Simulation summary

We ran revPBE on In2AlAs3 (P3m1) (remark: doubtful: it includes the strain energy of another functional's geometry) and found that its formation energy per atom is -0.3 eV atom⁻¹.
We ran mBJ+SOC on tetragonal perovskite TiPbO3 and found that its computed VBM–CBM gap is 2.6 eV.
We ran GGA-PBEsol on CoNi2Fe2 (P4/n) (2 + 2 superlattice) (remark: doubtful: the average over energy may be far from the value at the Fermi level itself, and can even change the other way) and found that its near-Fermi-level density of states (DOS, window half-width ≈ 0.4 eV) is 1.165 states/eV per atom and its electron spin polarization in an energy window around E_F is -55.03 %.
We ran PET-OMat-S (machine-learned potential) on a 2D form of GeBi2SeTe3 (remark: doubtful: it includes the strain energy of another functional's geometry) and found that its formation energy per atom is -0.2 eV atom⁻¹.
When GaAlIn2Sb4 (Pm) (1 + 1 superlattice) is calculated with PET-OMAD-S (machine-learned potential), the formation energy per atom is -0.1 eV atom⁻¹.
When a 2D form of CuI (two layers, parallel, I over Cu) is calculated with PBEsol+D3(BJ)+SOC, the EA is 2.9 eV.
We ran GGA-PBE on ordered MgTe0.5Se0.5 (P4/mmm) (1 + 1 superlattice) and found that its conduction-band effective mass is 0.24 m_e.
When 3R-MoSSe (R3m) is calculated with PBE+D3(BJ), the formation energy per atom is -0.8 eV atom⁻¹.
When a sheet of InSbTe3 is calculated with PBE+D3 (remark: doubtful), the valence band maximum below the vacuum level is 4.6 eV.
When Al2B2N2AsP (P3m1) (3 + 3 superlattice) is calculated with GGA-PBEsol, the formation energy per atom is -0.7 eV atom⁻¹.
We ran MACE-MPA-0 (machine-learned potential) on Sn2Pb2S2TeSe (Pmm2) (2 + 2 superlattice) and found that its formation energy per atom is -0.4 eV atom⁻¹.
When Zn2AuPtY2 (P4mm) (2 + 2 superlattice) is calculated with r2SCAN+rVV10, the computed VBM–CBM gap is 0.0 eV.
When Fe2PtB3 (Cmcm) is calculated with GGA-PBE (remark: not the ground state), the crystal density is 10.52 g/cm³, the mean nearest-neighbour distance is 1.995 Å, the unit-cell edge length a is 2.989 Å, the cell parameter along the b axis is 7.419 Å, the c lattice constant is 9.661 Å and the mean nearest-neighbour (NN) distance of platinum for a coordination number of 7 is 2.263 Å.
We ran GGA-PBEsol on PdNi (P4/mmm) (3 + 3 superlattice) and found that its crystal density is 10.93 g/cm³, its mean nearest-neighbour distance is 2.513 Å, its unit-cell edge length a is 2.649 Å, its c lattice constant is 10.72 Å, its mean nearest-neighbour (NN) distance of nickel for a coordination number of 12 is 2.533 Å and its mean nearest-neighbour (NN) distance of palladium for a coordination number of 12 is 2.692 Å.
We ran PBE+D3(BJ) on a 2D form of Ta2SiS2 (two layers, parallel, S over Si) and found that its near-Fermi-level density of states (DOS, window half-width ≈ 0.2 eV) is 0.343 states/eV per atom and its interlayer binding energy of the bilayer is 0.560 J m⁻².
We ran PET-OMAD-S+D3(BJ) (machine-learned potential) on ZrO2 (Pca21) and found that its V/N is 11 Å^3/atom. When it is measured, the volume is 11.28 Å³/atom (diffraction).
We ran GGA-PBEsol on EuTl2 (P63/mmc) and found that its formation energy per atom is -0.4 eV atom⁻¹.
When orthorhombic PtSi (Pnma) is calculated with GGA-PBEsol (remark: doubtful: the average over energy may be far from the value at the Fermi level itself, and can even change the other way), the near-Fermi-level density of states (DOS, window half-width ≈ 0.4 eV) is 0.238 states/eV per atom.
We ran mBJ on LuYO3 (P-3m1) (2 + 2 superlattice) and found that its conduction-band effective mass is 1.10 m_e.
We ran GGA-PBE on ordered Si0.5Ge0.5O2 (P-421m) (2 + 2 superlattice) and found that its V/N is 9 Å^3/atom.
When BiLiTe2 (I41/amd) is calculated with GGA-PBEsol (remark: doubtful: the gap is so narrow that the bands may be inverted), the conduction-band effective mass is 0.05 m_e.
When a 2D form of BiSbSeTe2 (two layers, turned 180°, Te over Te) is calculated with PBE+D3(BJ), the interlayer binding energy of the bilayer is 0.415 J m⁻².
We ran r2SCAN+rVV10 on a 2D form of Sc2CdSe4 (two layers, turned 180°, Se over Sc) (remark: doubtful) and found that its valence band maximum below the vacuum level is 5.4 eV.
We ran LDA on Sn2Ge2TeSSe2 (Pm) (2 + 2 superlattice) (remark: doubtful: the gap is so narrow that the bands may be inverted) and found that its conduction-band effective mass is 0.21 m_e.